Computed values

Within HSE06 hybrid DFT, Ge2Si (space group I41/amd) (-1% biaxial strain in the (110) plane) is found to have a calculated min. direct gap of 0.979 eV.

tetragonal lead metatantalate (space group P4/mmm, no. 123) was studied in HSE06 hybrid DFT, where its calculated min. direct gap equals 3.850 eV.

monoclinic sodium aluminum selenide (NaAlSe2) (space group C2, no. 5) (-1.2% uniaxial strain along [010]) was studied in HSE06 hybrid DFT, where its calculated min. direct gap equals 3.786 eV.

Within HSE06 hybrid DFT, tetragonal ordered Cs1.5K0.5PtH2 (space group P-4m2, no. 115) is found to have a calculated min. direct gap of 2.606 eV.

Within HISS, BeZnTe2 (space group I-42d) is found to have a calculated min. direct gap of 3.058 eV, a directionally averaged hole effective mass (harmonic mean) of 0.272 m_e, a G_VRH of 34.90 GPa, a Young's modulus E in the Hill approximation of 87.02 GPa, a single-crystal elastic constant C11 of 90.99 GPa and a single-crystal elastic constant C12 of 41.18 GPa.

orthorhombic Be4SO3 (space group Amm2, no. 38) was studied in HISS, where its calculated min. direct gap equals 4.933 eV.

hexagonal yttrium gallium aluminum nitride (YGaAlN3) (space group P6_3mc, no. 186) (on the lattice of ScGaAlN3) was studied in r²SCANh, where its calculated min. direct gap equals 3.800 eV.

Within DFT-LDA, rhombohedral ZrSHCl (space group R3m, no. 160) is found to have a calculated min. direct gap of 2.160 eV.

monoclinic GaTaSeCl4 (space group C2, no. 5) was studied in HSE06 hybrid DFT, where its calculated min. direct gap equals 2.871 eV.

Measurements on unstrained AlN (adamantine, P63mc) find a band gap of 6.2 eV (300 K). Within DFT (PBEsol), wurtzite aluminium nitride (space group P6_3mc, no. 186) (-2.4% biaxial strain in the (11-20) plane) is found to have a calculated min. direct gap of 4.199 eV.

Within HSE06 hybrid DFT, orthorhombic Ag2GeS2Te (space group Imm2, no. 44) (on the lattice of Ag2SnS2Te) is found to have a calculated min. direct gap of 0.811 eV.

Measurements on BeSe (zincblende, F-43m) at ambient pressure find a smallest direct gap of 5.5 eV (direct gap at zone centre). zinc-blende beryllium selenide (at 5 GPa) was studied in DSH, where its calculated min. direct gap equals 6.434 eV.

Experimentally, BaZrO3 (cubic perovskite, Pm-3m) has a smallest direct gap of 4.86 eV (UV-visible transmittance). Within HSE06 hybrid DFT, hexagonal barium zirconium oxide (space group P6_3/mmc, no. 194) is found to have a calculated min. direct gap of 4.691 eV.

Within r²SCAN+D3(BJ)-ATM, monoclinic yttrium hafnium oxide (Y2HfO5) (space group C2/c, no. 15) is found to have a calculated min. direct gap of 5.324 eV.

InSiTe2S (space group C2) (at 0.5 GPa) was studied in HSE06+D3(BJ), where its calculated min. direct gap equals 1.490 eV.

Within DFT (PBEsol), half-Heusler IrTiAs (-0.5% biaxial strain in the (001) plane) is found to have a calculated min. direct gap of 0.876 eV.

Within HSE06 hybrid DFT, tetragonal silver copper aluminum selenide (AgCuAl2Se4) (space group I-42m, no. 121) is found to have a calculated min. direct gap of 1.784 eV and a directionally averaged hole effective mass (harmonic mean) of 0.424 m_e.

monoclinic ordered Ga0.5Al0.5As0.75Sb0.25 (space group C2, no. 5) was studied in DD-r²SCANH, where its calculated min. direct gap equals 1.641 eV.

Within AM05, monoclinic zinc hafnium oxide (Zn2HfO4) (space group C2/m, no. 12) is found to have a calculated min. direct gap of 2.864 eV.

When unstrained LaGaO3 (orthorhombic perovskite, Pnma) is measured, the band gap is 4.4 eV. rhombohedral perovskite lanthanum gallium oxide (-2% uniaxial strain along [0001]) was studied in DD-RSH-CAM, where its calculated min. direct gap equals 6.618 eV.

When unstrained TiO2 (anatase, I41/amd) is measured, the smallest direct gap is 3.5 eV. tetragonal titanium(IV) oxide (space group I4/m, no. 87) (on the lattice of GeO2) was studied in GW (G0W0 from r²SCAN), where its calculated min. direct gap equals 4.713 eV.

Au2BrI (space group P-421m) was studied in DSH, where its calculated min. direct gap equals 3.087 eV.

monoclinic Ge2BiGaSe5 (space group Cm, no. 8) was studied in GW (G0W0 from r²SCAN), where its calculated min. direct gap equals 1.289 eV.

Within HISS+SOC, monoclinic ordered HfS1.25Te0.75 (space group Pm, no. 6) (+1.6% uniaxial strain along [100]) (remark: doubtful) is found to have a calculated min. direct gap of 0.585 eV.